Calculated properties

[r2SCAN meta-GGA] monoclinic RbAuCl4 in C2/c: average volume per atom = 30 Å³ per atom [measured: volume = 29.33 Å³/atom (diffraction)]
[r2SCAN meta-GGA] monoclinic K3Ta2AsSe11 in Cc: average volume per atom = 29 Å³ per atom [measured: volume = 27.78 Å³/atom (diffraction)]